Computed values

MACE-MPA-0 (machine-learned potential) gives Pt2S8SnTi (C2/m, No. 12) ((001) plane strained biaxially by +3.6%) a mean atomic volume of 22.4 Å³/atom.

PET-OMat-S (machine-learned potential) predicts that Cd3Al2Sn3C2 (P-6m2) (at 3 GPa) has a mean atomic volume of 21.1 Å³/atom.

r2SCAN+D3(BJ) predicts that GeHfO4 (P63mc) has a mean atomic volume of 25.1 Å³/atom. Experiment gives GeHfO4 (I41/a) a volume of 10.34 Å³/atom (diffraction).

PET-OMat-S (machine-learned potential) gives CrN3NbTi (P3m1, No. 156) ((0001) plane strained biaxially by -1%) a mean atomic volume of 9.7 Å³/atom.

PBEsol predicts that C2N3Ti5 (I4/mmm, No. 139) ((110) plane strained biaxially by +0.5%) has a mean atomic volume of 9.6 Å³/atom.

r²SCAN predicts that ordered Ga2.5Al0.5N2As (P3m1, No. 156) has a mean atomic volume of 14.7 Å³/atom.

PET-OMat-S+D3(BJ) (machine-learned potential) gives ordered Ga0.5Al0.5N (P3m1, No. 156) (under uniaxial strain of +1% in the [1-100] direction) a mean atomic volume of 11.0 Å³/atom.

MACE-MPA-0 (machine-learned potential) gives Sn (Cmmm, No. 65) a mean atomic volume of 29.2 Å³/atom. Experiment gives Sn (I41/amd) a volume of 27.05 Å³/atom (diffraction).